First-principles data

crystal & symmetry & system & experiment & functional & remark & result \\
\hline
BaHfTi$_{2}$O$_{7}$ & Imma & under an applied pressure of 12 GPa & - & HSE06 & - & theoretical min. direct gap 4.218 eV \\
Ba2BiTaO6 & Pmm2 & +1% uniaxial strain along [001] & - & PBE & - & longest Bi bond length in the first coordination shell 2.459 Å; mean lateral strain ε$_{lat}$ -0.339 % \\
double perovskite Cs2AgInF6 & Fm-3m & +1.5% uniaxial strain along [001] & - & HSE06@PBE & - & theoretical min. direct gap 4.001 eV \\
Ga$_{6}$P$_{3}$As$_{2}$Sb & Cm & (010) biaxial strain, ε = +1% & - & PBEsol & doubtful: the gap is so narrow that the bands may be crossed or inverted & theoretical min. direct gap 0.117 eV \\
TaZr2N3 & I4/mmm & +4.5% uniaxial strain along [100], other dimensions held & - & PBEsol & doubtful & total energy per atom referenced to zero strain 30.41 meV/atom \\
Rb$_{3}$NbO$_{8}$ & I$\bar{4}$2m & cell parameters taken from K$_{3}$NbO$_{8}$ & - & PBEsol & doubtful & hole effective mass (harmonic mean over directions) 3.175 m_e \\
Bi$_{2}$Te$_{2}$Se & R$\bar{3}$m & (0001) biaxial strain, ε = -1% & - & GFN1-xTB (tight binding) & - & total energy per atom referenced to zero strain 0.907 meV/atom; mean in-plane normal stress in the tension-positive convention -0.510 GPa \\
ZrSSe & - & 2D slab & - & PBEsol & doubtful & CBM depth below vacuum 5.20 eV \\
Ag$_{3}$Cu$_{3}$Sn$_{2}$ & Pmm2 & shear strain of +4.5% between the [010] and [001] directions & - & PBE & - & nearest-neighbor distance averaged over all atoms 2.781 Å; shortest Sn–neighbor distance in the first coordination shell 2.802 Å; longest Sn bond length in the first coordination shell 3.123 Å \\
WTeMo$_{2}$O$_{12}$ & P4 & -2.25% biaxial strain parallel to (100), zero out-of-plane strain & - & B3LYP & - & theoretical min. direct gap 2.357 eV \\
Mg$_{5}$ZnS$_{6}$ & C2/m & -2% [100] uniaxial strain & - & r²SCAN & - & total energy per atom referenced to zero strain 3.146 meV/atom; uniaxial tensile stress (negative in compression) -2.923 GPa \\
LaScO3 & P3m1 & at 1.5 GPa & LaScO3 (Pnma) at ambient pressure: volume = 13.31 Å³/atom (diffraction) & r²SCAN & - & cell volume per atom 13.7 Å^3/atom \\
In2PAs & P-4m2 & +6.75% shear strain between [001] and [100] & - & GFN1-xTB (tight binding) & without LO-TO splitting & highest phonon wavenumber at q = 0 (without LO–TO splitting) 333 cm^-1 \\
Sc$_{2}$GaAlO$_{6}$ & Cm & cell parameters taken from In$_{2}$GaAlO$_{6}$ & - & r²SCAN & doubtful: a label or description may not fit the structure that was computed & avg. 1NN shell distance (Sc site) 2.101 Å \\
Pb$_{2}$BiNbO$_{6}$ & P4/mmm & under an applied pressure of 2 GPa & - & LDA & - & DOS within ~0.2 eV of E$_{F}$ 0.222 states/eV per atom \\
zinc-blende BSb & - & - & - & r²SCAN & - & total (electronic + ionic) dielectric constant 11.4 \\
CoNiO$_{2}$ & P2/m & (010) biaxial strain, ε = -1% & - & PBE & - & longest Co bond length in the first coordination shell 2.106 Å; lattice strain perpendicular to the (010) planes 1.147 % \\
Cd$_{2}$Si$_{2}$P$_{3}$I$_{3}$ & Cm & - & - & LDA & - & theoretical E$_{g}$ 0.00 eV \\
anatase-type ZrO$_{2}$ & - & -3% biaxial strain parallel to (110), zero out-of-plane strain & - & PBE & - & effective mass of electrons 0.57 m_e \\
wurtzite ZnTe & P6$_{3}$mc & under an applied pressure of 2 GPa & ZnTe (P63mc): band gap = 2.3 eV (nanostructure, micro-photoluminescence of single nanowires at room temperature) & LDA & - & theoretical E$_{g}$ 1.55 eV \\
TaW$_{2}$Mo$_{2}$ & C2/m & (001) biaxial strain, ε = +0.8% & - & r²SCAN & - & DOS within ~0.2 eV of E$_{F}$ 0.411 states/eV per atom; total energy per atom referenced to zero strain 2.602 meV/atom; mean in-plane normal stress in the tension-positive convention 3.318 GPa \\
hexagonal WC & P$\bar{6}$m2 & - & - & rSCAN & - & DOS within ~0.2 eV of E$_{F}$ 0.129 states/eV per atom \\
YPtBi & F$\bar{4}$3m & - & - & PBEsol & - & bulk modulus B 99 GPa \\
CuPt-ordered In$_{2}$AsSb & - & - & - & PBE & - & formation energy -0.18 eV per atom \\
ordered HfTe0.5Se0.5S & - & nanosheet, +1.5% in-plane biaxial strain & - & PBEsol & - & theoretical E$_{g}$ 0.56 eV \\
K$_{2}$Mn$_{2}$O$_{3}$ & P2$_{1}$/c & (100) biaxial strain, ε = -1.5% & - & PBE & - & longest O bond length in the first coordination shell 2.143 Å; lattice strain perpendicular to the (100) planes 1.592 % \\
Ga$_{3}$AlN$_{2}$As$_{2}$ & P$\bar{4}$m2 & - & - & SevenNet-l3i5 (machine-learned potential) & doubtful: it relaxed to a cell whose proportions differ from the given one's by over 8% & C44 43.00 GPa \\
HYO$_{2}$ & Pmn2$_{1}$ & - & - & PBE & - & theoretical density 4.311 g/cm^3; nearest-neighbor distance averaged over all atoms 1.485 Å; a-axis length 3.508 Å; cell length b 4.873 Å; cell parameter along the c axis 5.494 Å; mean distance between the yttrium site and the 6 closest atoms 2.309 Å \\
WC-type NbN & - & under an applied pressure of 9 GPa & - & r²SCAN & - & change in cell volume -2.558 % \\
Ni3ZnSi & Pm-3m & - & - & rSCAN & - & DOS within ~0.2 eV of E$_{F}$ 0.572 states/eV per atom \\
CsCl-type CaTl & Pm-3m & +2.25% shear strain between [001] and [110] & - & LDA & without LO-TO splitting & highest phonon wavenumber at q = 0 (without LO–TO splitting) 147 cm^-1 \\
Ta & Fm-3m & - & Ta (cubic, Im-3m): density = 16.6 g/cm³ & PBE & - & theoretical density 15.95 g/cm^3; nearest-neighbor distance averaged over all atoms 2.987 Å; a-axis length 4.224 Å; shortest Ta nearest-neighbor distance 2.987 Å \\